Ti2SnS5Se (P3m1) | r²SCAN+rVV10 | volume per atom 21.1 Å^3/atom
AsGaInN (Pmn21) | r²SCAN+rVV10 | volume per atom 18.6 Å^3/atom
GaLaZn (P63/mmc) | HSE06 | volume per atom 23.7 Å^3/atom
barium difluoride (P63/mmc) | PET-MAD-S 1.6 (machine-learned potential) | volume per atom 16.9 Å^3/atom [observed: BaF2 (Fm-3m): volume = 19.86 Å³/atom (diffraction)]
body-centered tetragonal indium metal, under uniaxial strain of +2% in the [001] direction | PBEsol+D3(BJ) | volume per atom 24.3 Å^3/atom [observed: unstrained In (I4/mmm): volume = 26.14 Å³/atom (diffraction)]
Ca2PCl (R-3m) | PBEsol | volume per atom 24.6 Å^3/atom
CuScSe3Zn (Cm) | HSE06 | volume per atom 24.2 Å^3/atom
AlCuMgPt (F-43m) | PBEsol | volume per atom 14.3 Å^3/atom